Calculated properties

- trigonal ordered Ga₀.₅Al₀.₅N(112̄0) slab [P3m1], 7.9-Å-thick slab: DFT-PBEsol theoretical band gap 2.1 eV
- orthorhombic ordered In₀.₂₅Al₀.₇₅As₀.₅Sb₀.₅ [Pmm2]: GW (G0W0 from PBE) theoretical band gap 1.0 eV
- orthorhombic LiBiSeTe(100) slab [Pmn2₁], 4.5-Å-thick slab: HSE06@PBE theoretical band gap 1.8 eV
- AlN, (110) film, t ≈ 11 Å, outermost Al atoms replaced with In: PW91 theoretical band gap 0.5 eV
- dhcp Cu(0001) slab, 18.7-Å-thick slab: DFT-PBEsol theoretical band gap 0.0 eV; vs measured: bulk Cu (Fm-3m): band gap 0 eV (a metal, no gap)
- 2H-WS₂, sheet, 5 ML: HSE06@PBE theoretical band gap 1.6 eV; vs measured: WS2 (monolayer, P63/mmc): optical gap 1.97 eV (monolayer, photoluminescence)
- hexagonal SrMg₃ [P6₃/mmc]: DFT-r2SCAN theoretical band gap 0.0 eV
- ilmenite-type LiNbO₃ [R3̄]: HSE06@PBE theoretical band gap 5.9 eV; vs measured: LiNbO3 (R3c): band gap 4.09 eV (UV absorption edge)
- orthorhombic InGa₂N₃(100) slab [Cmc2₁], 10.0-Å-thick slab: PW91 theoretical band gap 1.2 eV
- Cd2SnO4 [Pbam], (010) surface, 5.0 Å film: HSE06@PBE theoretical band gap 2.2 eV
- cinnabar-type HgTe(101̄0) slab, 10.9-Å-thick slab: HSE06@PBE theoretical band gap 1.5 eV; vs measured: bulk HgTe (F-43m): band gap 0.0 eV (300 K)
- zinc-blende ZnTe(110) slab, 6.6-Å-thick slab: HSE06@PBE theoretical band gap 2.4 eV; vs measured: bulk ZnTe (cubic, F-43m): band gap 2.28 eV (300 K, direct)
- NiCoB2 [P21/m], (001) surface, 16.0 Å film: DFT-r2SCAN theoretical band gap 0.0 eV
- trigonal Al₃As₂Sb(112̄0) slab [P3m1], 8.3-Å-thick slab: HSE06@PBE theoretical band gap 1.5 eV
- rhombohedral InSe, sheet, 3 ML: r2SCAN+D3(BJ) theoretical band gap 1.2 eV; vs measured: InSe (R3m): band gap 1.62 eV (nanostructure, 4 layers, 300 K, Photoluminescence)
- WZ GaAs: DFT-r2SCAN theoretical band gap 1.0 eV; vs measured: GaAs (phase not stated): band gap 1.42 eV (298 K, direct, intrinsic)
- trigonal MgHg₂S₂Se(112̄0) slab [P3m1], 4.3-Å-thick slab: HSE06@PBE theoretical band gap 3.1 eV
- monoclinic Al₂Ga₄Se₃S₃ [Cm]: HSE06@PBE theoretical band gap 2.1 eV
- trigonal ZrSeTe [P3̄m1], sheet, 3 ML: PBE+D3(BJ) theoretical band gap 0.0 eV
- MgSiN2 [R-3m]: DFT (LDA) theoretical band gap 4.2 eV; vs measured: MgSiN2 (wurtzite-type superstructure, orthorhombic, Pna21): band gap 5.6 eV (powder, X-ray absorption and emission spectroscopy)
- β-Ge₃N₄: HSE06@PBE theoretical band gap 3.1 eV
- tetragonal La₂SOTe [I4̄m2]: HSE06+D3(BJ) theoretical band gap 2.4 eV
- zircon-type HfSiO₄(110) slab, 7.0-Å-thick slab: DFT-PBEsol theoretical band gap 4.3 eV; vs measured: bulk HfSiO4 (amorphous): band gap 6.0 eV
- Mg2Sn2SiGeO10 [Cm]: HSE06@PBE theoretical band gap 3.9 eV
- hexagonal BN [P6̄m2], sheet, 4 ML: optB88-vdW theoretical band gap 4.4 eV; vs measured: BN (P-6m2): optical gap 5.83 eV (film, 1 layer, UV-vis absorption)
- PdNiGeSi, (010) film, thickness ≈ 12 Å, indices referred to the ordered cell: DFT-PBE theoretical band gap 0.0 eV
- CaZn2P2 [P-3m1]: DFT-r2SCAN theoretical band gap 1.1 eV
- orthorhombic ordered Sc₀.₈Al₀.₂N(010) slab [Immm], 4.4-Å-thick slab: LAK theoretical band gap 1.4 eV
- trigonal InAl₂AsSb₂(112̄0) slab [P3m1], 6.6-Å-thick slab: DFT-r2SCAN theoretical band gap 0.4 eV
- cubic LaAlO3 [Pm-3m]: DFT-PBE theoretical band gap 3.5 eV; vs measured: LaAlO3 (perovskite, R-3c): band gap 5.6 eV
- trigonal Cs₂HfF₆ [P3̄m1]: vdW-DF-C09 theoretical band gap 7.5 eV
- SiGe [Imm2], (010) surface, 19.4 Å film, hydrogen-capped: DFT-HSE06 theoretical band gap 1.0 eV; vs measured: Si0.5Ge0.5 (alloy, amorphous): optical gap 1.45 eV (film, hydrogenated a-Si,Ge:H, about 50 at.% Ge, glow discharge, Tauc plot)